Ba3CaSr2Fe2O12 [P-4] by PBEsol -> volume 14 Å³/atom
Sr2VInAl2S8 [P-42m] by HSE06 -> volume 25 Å³/atom
PtAu3 [I4/mmm] by PBEsol -> volume 16 Å³/atom
MgAl2HfO6 [R3] by HSE06 -> volume 10 Å³/atom
Au4Ag2Cd3 [C2/m] by BEEF-vdW -> volume 20 Å³/atom
ZrZnGa2 [P4/mmm] by r2SCAN -> volume 17 Å³/atom
CsKMg2Sb2 [P4mm] by AM05 -> volume 35 Å³/atom
CuIn2 [Fm-3m] by r2SCAN -> volume 21 Å³/atom
Cs4Te5Se [Cm] by r2SCAN -> volume 46 Å³/atom
Rb2AgBiCl6 (rubidium silver bismuth chloride) [I4/m] by r²SCAN+D3(BJ)-ATM -> volume 30 Å³/atom
Zn2In2S5 [R3m] by vdW-DF-cx -> volume 22 Å³/atom; vs measured: volume = 22.00 Å³/atom (diffraction)
InAlGaNAs2 [P1] by PET-OMat-S (machine-learned potential) -> volume 20 Å³/atom
SnPbTi2O6 [I4mm] by PBEsol -> volume 13 Å³/atom
Zr3CuAl3Si2 [P-62m] by PET-MAD-S 1.6 (machine-learned potential) -> volume 17 Å³/atom
YPtAu2 [I4/mmm] by r2SCAN -> volume 19 Å³/atom
Cs2Rb3CuSb2 [R3m] by SevenNet-0 (machine-learned potential) -> volume 42 Å³/atom
Ni2AuSn2 [P3m1] by PBEsol -> volume 17 Å³/atom
YAgSe2 [P-3m1] by PBEsol -> volume 23 Å³/atom
Sc6IrSe2 [P-62m] by r2SCAN -> volume 20 Å³/atom
Be2Ge2PSb2As [P1] by PBEsol -> volume 21 Å³/atom
Co4PdPt2Mn2 [C2/m] by PBEsol -> volume 13 Å³/atom
Ir3CuAl4 [P4/mmm] by PBEsol -> volume 13 Å³/atom
Cd3O2S [Cc] by HSE06 -> volume 19 Å³/atom
LaBiO2I2 [P4mm] by rev-vdW-DF2 -> volume 25 Å³/atom